{"formula": "Mn2IrCo2CuAl2", "sg": "Fmm2", "xc": "DFT-r2SCAN", "calculated bandgap energy [eV]": 0.00}
{"formula": "Mg2MnIBr5", "sg": "Cm", "case": "AFM, alternating (001) planes", "xc": "PBEsol+SOC", "largest local spin magnetic moment μ_spin [μB]": 4.385, "largest absolute orbital contribution to an atom's magnetic moment [μB]": 0.016}
{"formula": "LaFe2Si", "sg": "P63/mmc", "xc": "DFT-PBEsol", "C13 [GPa]": 49.89, "C33 [GPa]": 156.1, "C44 [GPa]": 24.15, "largest local spin magnetic moment μ_spin [μB]": 1.302, "Poisson's ratio (Hill)": 0.317, "speed of sound (longitudinal, polycrystalline) [km/s]": 5.190}
{"formula": "RbCrI3", "sg": "C2/m", "case": "ferromagnetic order", "xc": "DFT-r2SCAN", "magnetic moment per atom [μB per atom]": 0.80}
{"formula": "Sc3Sn3Si2", "sg": "P-62m", "case": "[1-100]–[11-20] shear strain: +3.6%", "xc": "DFT-r2SCAN", "density of states within about 0.2 eV of the Fermi energy [states/eV per atom]": 0.481, "strain energy [meV/atom]": -0.874, "tangential stress [GPa]": 0.069}
{"formula": "Cs2PtIClBr2", "sg": "Pm", "xc": "DFT-PBEsol", "mean atomic volume [A^3/atom]": 40.7}
{"formula": "Re2Ir3Zn", "sg": "P4/mmm", "xc": "DFT-r2SCAN", "formation energy per atom [eV/atom]": -0.24}
{"formula": "ordered Si0.2Ge0.8", "sg": "R-3m", "case": "under 4.5 GPa", "xc": "DFT-PBEsol", "calculated bandgap energy [eV]": 0.24, "lab value": "Si0.2Ge0.8 (alloy, Fd-3m) at ambient pressure: band gap 0.86 eV (single crystal)"}
{"formula": "NiPtIn3", "sg": "P2/m", "xc": "PET-OMat-S (machine-learned potential)", "bulk elastic modulus [GPa]": 97}
{"formula": "ordered ZnSe0.5S0.25Te0.25", "sg": "I-42m", "xc": "DFT-HSE06", "calculated minimum direct band gap [eV]": 2.401}
{"formula": "La2Cu3ZnSn4", "sg": "P-4m2", "xc": "mBEEF", "density of states within about 0.2 eV of the Fermi energy [states/eV per atom]": 0.299}
{"formula": "HfTiGe", "sg": "P-62m", "case": "+2% uniaxial strain along [11-20]", "xc": "DFT (LDA)", "density of states within about 0.2 eV of the Fermi energy [states/eV per atom]": 0.510}
{"formula": "TiIr2Al5", "sg": "I4/mmm", "xc": "DFT-HSE06", "density of states within about 0.2 eV of the Fermi energy [states/eV per atom]": 0.332, "G_VRH [GPa]": 98.91, "Hill-averaged Young's modulus [GPa]": 243.9, "C11 [GPa]": 284.1, "C12 [GPa]": 108.6, "C13 [GPa]": 92.22}
{"formula": "bismuth tungstate", "sg": "C2/m", "case": "-4.5% strain applied along the [010] axis", "xc": "PET-OMat-S+D3(BJ) (machine-learned potential)", "mean atomic volume [A^3/atom]": 13.9, "lab value": "unstrained Bi2WO6 (C2/m): volume 14.40 Å³/atom (diffraction)"}
{"formula": "BaFeCoP2", "sg": "I-4m2", "xc": "DFT-HSE06", "calculated bandgap energy [eV]": 0.00}
{"formula": "KTlGe2H6", "sg": "Pm", "xc": "DFT-HSE06", "calculated minimum direct band gap [eV]": 2.798, "G_VRH [GPa]": 3.95, "Hill-averaged Young's modulus [GPa]": 10.37, "Poisson's ratio (Hill)": 0.312, "speed of sound (longitudinal, polycrystalline) [km/s]": 1.985, "polycrystalline transverse sound velocity [km/s]": 1.037}
{"formula": "Nb2GaAl3", "sg": "R-3m", "xc": "DFT-HSE06", "remark": "doubtful", "density of states within about 0.2 eV of the Fermi energy [states/eV per atom]": 0.489}
{"formula": "Au2GaSn2", "sg": "Cmc21", "xc": "DFT-r2SCAN", "first-shell Ga bond distance (max.) [angstrom]": 2.759}
{"formula": "Hf2PtSe3Te3", "sg": "Cm", "xc": "r²SCAN+rVV10", "calculated minimum direct band gap [eV]": 0.613}
{"formula": "ordered LaP0.2Sb0.8", "sg": "I4/mmm", "case": "+3.6% isotropic strain within the (001) plane", "xc": "DFT-PBEsol", "density of states within about 0.2 eV of the Fermi energy [states/eV per atom]": 0.123, "strain energy [meV/atom]": 36.03, "average in-plane stress (tensile positive) [GPa]": 4.557}
{"formula": "SnCdSe2", "sg": "P4/mmm", "xc": "DFT-PBEsol", "density of states within about 0.2 eV of the Fermi energy [states/eV per atom]": 0.202, "mean Fermi velocity ⟨vF⟩ [10⁵ m/s]": 7.303}
{"formula": "Au6InSb", "sg": "Pmm2", "case": "uniaxial strain ∥ [100]: +3%, transverse dimensions constant", "xc": "DFT-r2SCAN", "remark": "doubtful: the k-mesh, or the interpolation on it, may be too coarse", "density of states within about 0.2 eV of the Fermi energy [states/eV per atom]": 0.294}
{"formula": "rutile niobium dioxide", "xc": "rev-vdW-DF2", "mean atomic volume [A^3/atom]": 12.0, "lab value": "NbO2 (I41/a): volume 11.59 Å³/atom (diffraction)"}
{"formula": "Zn3GaFeO6", "sg": "R3m", "case": "lattice parameters set to Zn3InFeO6 values", "xc": "DFT (LDA)", "magnetic moment per atom [μB per atom]": 0.24}